Crystal  Space group  System  Functional  Remark  Result  experiment
TaC  P3m1  at 6 GPa  GGA-PBEsol  -  volume 13.4 Å³/atom  TaC (Fm-3m) at ambient pressure: volume 11.04 Å³/atom (diffraction)
PtCo3SiS2  R-3m  -  DFT-LDA  -  net magnetic moment μ 0.19 μ_B/atom  -
TaReS2Te2  Imm2  +3% biaxial strain in the (010) plane  GGA-PBEsol  -  volume 22.8 Å³/atom  -
Pb$_2$Ti$_2$Ca  P4/nmm  at 4 GPa  GGA-PBEsol  -  ΔV/V$_0$ -5.773 %  -
CoW$_2$Si  F$\bar{4}$3m  -  PET-OMat-S (machine-learned potential)  -  wavenumber of the lowest-lying optical phonon at the Brillouin zone centre (negative if imaginary) 151.3 cm⁻¹  -
ordered Cu$_3$Sn$_{0.5}$Ge$_{0.5}$  Pmm2  -  GGA-PBE  -  volume 13.8 Å³/atom  -
GeSSe  -  sheet, +1.6% biaxial strain in its plane  RPBE+D3  doubtful  EA 5.50 eV  -
Sb$_2$Te$_3$  R$\bar{3}$m  -2% biaxial strain in the (0001) plane  optB88-vdW  without LO-TO splitting  highest phonon wavenumber at q = 0 (without LO–TO splitting) 164 cm⁻¹  unstrained Sb2Te3 (R-3m): highest zone-centre phonon 166.4 cm⁻¹ (Raman)
ZnLiF$_3$  Cmcm  at 16 GPa  GLLB-SC  -  computed band-gap energy 8.14 eV  -
TiCu$_2$P$_2$Cl$_2$  Fmm2  -  r2SCAN+rVV10  doubtful: the gap is so narrow that the bands may be inverted  hole effective mass m$_h$* harmonically averaged over directions 1.610 m₀  -
BaSrZr2O6  Pmm2  -  rev-vdW-DF2+U  doubtful  hole effective mass m$_h$* harmonically averaged over directions 1.372 m₀  -
ordered Ga$_{1.5}$Al$_{1.5}$Sb$_{1.5}$As$_{0.5}$Bi  Cm  at 3 GPa  DFT-LDA  -  hole effective mass m$_h$* harmonically averaged over directions 0.123 m₀  -
PtZrS$_4$  P2/m  -  PBE+D3(BJ)  -  computed band-gap energy 0.59 eV  -
In$_3$Sc$_4$N$_7$  R3m  -  WC  -  hole effective mass m$_h$* harmonically averaged over directions 0.426 m₀  -
D03 Fe3Ga  Fm-3m  at 5 GPa  r2SCAN meta-GGA  -  density of states within about 0.2 eV of the Fermi energy 0.919 states/eV per atom; mean Fermi velocity ⟨v$_F$⟩ 2.973 10⁵ m/s; spin polarisation in the vicinity of the Fermi level -62.07 %; maximum atom-resolved spin moment 2.501 μ_B  Fe3Ga (Fm-3m) at ambient pressure: ordered moment 1.7 μB (for Fe)
bcc Fe  Im$\bar{3}$m  -  GGA-PBE  doubtful  G$_{VRH}$ 72.12 GPa; Young's modulus (Voigt–Reuss–Hill average) 191.5 GPa; elastic stiffness constant C$_{44}$ 82.24 GPa; ν$_{VRH}$ 0.328; longitudinal acoustic velocity (polycrystalline average) 5.883 km/s; transverse elastic wave velocity in the polycrystal 2.979 km/s  shear modulus 82 GPa (α bcc), Young's modulus 211.4 GPa (293 K, soft), C44 118 GPa (single crystal, 300 K), Poisson's ratio 0.29 (α, bcc), longitudinal speed of sound 5.85 km/s (293 K, isotropic solid), transverse speed of sound 3240 m/s (298 K, Armco iron)
SnGeSeTe  Pm  +0.8% uniaxial strain along [010]  rev-vdW-DF2  -  longest Te–neighbour distance in the first coordination sphere 3.512 Å; mean transverse normal strain -0.308 %  -
SnPd  Pnma  -  GGA-PBEsol  -  E$_{form}$ -0.57 eV atom⁻¹  -
InLiTe$_2$  P3m1  +1.5% biaxial strain in the (0001) plane  GGA-PBE  without LO-TO splitting  highest phonon wavenumber at q = 0 (without LO–TO splitting) 340 cm⁻¹  -
InGa3P4  P-4m2  -  GFN1-xTB (tight binding)  -  volume 23.2 Å³/atom  -
Zr$_4$GeO$_{10}$  R$\bar{3}$m  -  GGA-PBEsol  -  E$_{form}$ -2.98 eV atom⁻¹  -
SnNi$_4$Lu  F$\bar{4}$3m  -0.5% biaxial strain in the (001) plane  GGA-PBEsol  -  mass density 10.76 g cm⁻³; average nearest-neighbor distance 2.560 Å; minimum distance from Ni to its nearest neighbors 2.418 Å; longest Ni–neighbour distance in the first coordination sphere 2.441 Å; ε$_{zz}$ (z normal to the (001) plane) 0.592 %  -
MoP$_2$  P6$_3$/mmc  -  GGA-PBEsol  -  volume 14.8 Å³/atom  -
ScInN2  P4/mmm  +1.5% uniaxial strain along [001]  HSE06 hybrid DFT  -  computed minimum direct band gap 2.070 eV  -